DFT results

DFT (PBE) run on Sr₂Cl₂BrI (space group R3m, No. 160), biaxial ε∥ = +3.6%, (0001) plane (remark: doubtful) finished: direction-averaged hole mass mh (harmonic mean) = 1.666 m_e
vdW-DF-cx run on hafnium molybdenum selenide HfMoSe₄, 2D sheet finished: N(E) within ~0.2 eV of EF = 0.556 states/eV per atom
PBE+D3(BJ) run on Mo₃WS₄Se₄ (space group P3m1, No. 156), [11-20]–[1-100] shear strain: +5.4% finished: energy relative to the unstrained structure = 13.97 meV/atom, shear stress τ = 4.467 GPa
DFT (PBE) run on SrTiO3 (space group Amm2), -1% biaxial strain in the (010) plane (remark: without LO-TO splitting) finished: highest optical phonon frequency at Γ = 539 1/cm; vs experiment: unstrained SrTiO3 (cubic perovskite, Pm-3m): highest zone-centre phonon 546 cm⁻¹ (earlier experimental reports)